CsYBe4N4 in P4/nbm
functional: r2SCAN+rVV10
formation energy: -1.25 eV per atom

Lu2ThZrSb2 in P2221
functional: r2SCAN+rVV10
formation energy: -0.78 eV per atom

CuZn in P4/nmm
functional: r2SCAN
formation energy: -0.07 eV per atom
experiment: CuZn (β′, Pm-3m): formation enthalpy = -23.45 kJ/mol, or -0.1215 eV/atom (298 K)

2H-SnS2
functional: r2SCAN+rVV10
formation energy: -0.52 eV per atom
experiment: formation enthalpy = -40 kcal/mol (berndtite)

SmNi4Sn in F-43m
functional: r2SCAN
formation energy: -0.29 eV per atom

BiCdO2I in Amm2
functional: HSE06+D3
formation energy: -1.04 eV per atom

TbThAl6 in P-6m2
functional: r2SCAN
formation energy: -0.46 eV per atom

SnBr2F2 in P4/mmm
functional: rev-vdW-DF2
formation energy: -1.53 eV per atom

SiB6S4 in P-3m1
functional: r2SCAN
formation energy: -0.33 eV per atom

Li3NpO5 in C2/m
functional: r2SCAN+rVV10
formation energy: -2.40 eV per atom

LaB4N5 in Pmn21
functional: r2SCAN+rVV10
formation energy: -1.42 eV per atom

B2 HfRh
functional: r2SCAN+rVV10
formation energy: -0.88 eV per atom
experiment: formation enthalpy = -191.6 kJ/mol (experimental value quoted from Topor and Kleppa)

Gd3Y2Pt2Ge in I-42m
functional: r2SCAN
formation energy: -0.95 eV per atom

HgTi(AsO4)2 in C2/m
functional: r2SCAN+rVV10
formation energy: -1.72 eV per atom

PrCo2Ga6 in P4/mmm
functional: r2SCAN
formation energy: -0.31 eV per atom

CaAgSF in Ibam
functional: r2SCAN
formation energy: -2.24 eV per atom